Benchmark for TmH2 (Fm-3m)

Formation energy
- lab: -224 kJ/mol, or -0.774 eV/atom (formation enthalpy)
- calculated, PBEsol: -0.778 eV/atom
- calculated, r2SCAN: -0.807 eV/atom

Volume
- lab: 10.99 Å³/atom (diffraction)
- calculated, r2SCAN: 10.78 Å³/atom
- calculated, PBEsol: 10.59 Å³/atom

Density
- lab: 8.61 g/cm³ (fluorite)
- calculated, PBEsol: 8.94 g/cm³
- calculated, r2SCAN: 8.78 g/cm³